Formula & Symmetry & System & Theory & Remark & Result & experimental value \\
\hline
Hf2VS6 & R-3 & +3% biaxial strain in the (0001) plane, other dimensions held & r2SCAN+D3(BJ) & - & density of states within about 0.2 eV of the Fermi level 0.409 states/eV per atom; spin polarisation near the Fermi level 87.85 %; largest spin moment on one atom 1.266 μB & - \\
PbCdSn2Se4 & I4/mmm & - & SCAN & - & theoretical band gap 0.00 eV & - \\
PdCoCu4 & Pmmm & - & SevenNet-l3i5 (machine-learned potential) & - & lowest optical phonon at the zone centre (negative if imaginary) 63.58 cm⁻¹ & - \\
Ba2SnTe3 & C2/c & +1.5% biaxial strain in the (001) plane, other dimensions held & DFT-PBEsol & - & hole mass (harmonic mean over directions) 1.067 m_e; energy relative to the unstrained cell 3.803 meV/atom; mean in-plane stress, positive in tension 1.060 GPa & - \\
SrCoNi3O8 & R-3m & - & DFT-PBEsol & - & density 4.751 g/cm³; mean distance to the nearest neighbour 1.923 Å; lattice constant a 5.608 Å; lattice constant c 17.34 Å; mean distance from the Sr site to its 6 nearest neighbours 2.519 Å & - \\
MgAg2SnTe4 & Aem2 & - & DFT (r2SCAN) & - & volume 33.6 Å³/atom & - \\
Sr2ScInTe4 & P2/m & - & DFT (r2SCAN) & - & bulk modulus 36 GPa & - \\
Ta3ZnN & Cmcm & at 2 GPa & hybrid DFT (HSE06) & - & volume 14.0 Å³/atom & - \\
MnNi7 & Im-3m & - & hybrid DFT (HSE06) & doubtful & volume 11.8 Å³/atom & - \\
Cu4CoAl5 & P4/mmm & on the lattice of Ir4CoAl5 & DFT (r2SCAN) & - & theoretical band gap 0.00 eV & - \\
C3Cl3N3 & C2/c & - & r2SCAN+D4 & - & volume 17.1 Å³/atom & C3Cl3N3 (Pmmn): volume 21.63 Å³/atom (diffraction) \\
Ga2NP & Pmn21 & - & PET-OMAD-S (machine-learned potential) & - & formation energy -0.30 eV/atom & - \\
Nb5Se4 & I4/m & -1.5% uniaxial strain along [100] & PET-OMAD-S (machine-learned potential) & - & volume 18.3 Å³/atom & - \\
ordered Mg0.5Zn0.5O & P3m1 & - & PBE0@PBE & - & theoretical smallest direct gap 4.357 eV & Mg0.5Zn0.5O (alloy, P63mc): band gap 4.5 eV (film) \\
LaTa2Ge2 & I4/mmm & +1.5% biaxial strain in the (100) plane & DFT-PBEsol & - & volume 20.4 Å³/atom & - \\
UCoGa & P-62m & - & DFT-PBEsol & - & magnetic moment 0.35 μB/atom & saturation moment per atom 0.2167 μB (spontaneous magnetization) \\
LiCdInSe3 & Cm & +3% biaxial strain in the (010) plane & DFT (r2SCAN) & doubtful & hole mass (harmonic mean over directions) 0.478 m_e & - \\
Zr3Ga3Al2 & Pmmm & - & r2SCAN-L & - & density of states within about 0.2 eV of the Fermi level 0.486 states/eV per atom & - \\
ordered Zn0.75Hg0.25Se0.5Te0.5 & Amm2 & on the lattice of Cd3HgSe2Te2 & GAM & - & median energy of the optical transitions 2.836 eV & - \\
Co5Pd3 & R3m & - & PET-OMat-S (machine-learned potential) & - & lowest optical phonon at the zone centre (negative if imaginary) 46.49 cm⁻¹ & - \\
Sc2TaCo & Imm2 & - & r2SCAN+rVV10 & - & formation energy 0.01 eV/atom & - \\
Rh3IrAl4 & P4/mmm & at 5 GPa & DFT-PBEsol & - & volume 12.9 Å³/atom & - \\
Zr3NbIn2C2 & P3m1 & - & DFT (r2SCAN) & - & formation energy -0.78 eV/atom & - \\
HfWS3Se & R3m & - & r2SCAN+D3(BJ) & - & formation energy -1.17 eV/atom & - \\
PbHg2Te3 & P-3m1 & at 3 GPa & PBEsol+D3(BJ) & - & volume 26.6 Å³/atom & - \\
Mg2GeO4 & Fd-3m & on the lattice of Mg2SiO4 & DFT-PBEsol & - & mean distance to the nearest neighbour 1.833 Å; mean distance from the Ge site to its 4 nearest neighbours 1.761 Å & - \\
ω-Ti & - & - & DFT (r2SCAN) & - & volume 17.0 Å³/atom & Ti (P63/mmc): volume 17.64 Å³/atom (diffraction) \\
SrCa2N2 & P-3m1 & - & WC & - & elastic constant C13 54.66 GPa; elastic constant C33 74.86 GPa; elastic constant C44 53.25 GPa; Poisson's ratio (Hill average) 0.295; longitudinal speed of sound in a polycrystal 5.694 km/s; transverse speed of sound in a polycrystal 3.072 km/s & - \\
SnS & P6_3/mmc & - & HSE12s & - & density of states within about 0.2 eV of the Fermi level 0.115 states/eV per atom & - \\
BeZrIrAl & F-43m & - & mTASK & - & theoretical smallest direct gap 1.746 eV & - \\
Fe2RhCo2NiGa2 & P-4m2 & - & DFT (r2SCAN) & - & volume 12.2 Å³/atom & - \\
chalcopyrite CdSiAs2 & - & +2% uniaxial strain along [001] & PET-OMAD-S (machine-learned potential) & - & energy relative to the unstrained cell 1.581 meV/atom; uniaxial stress, positive in tension 1.068 GPa & - \\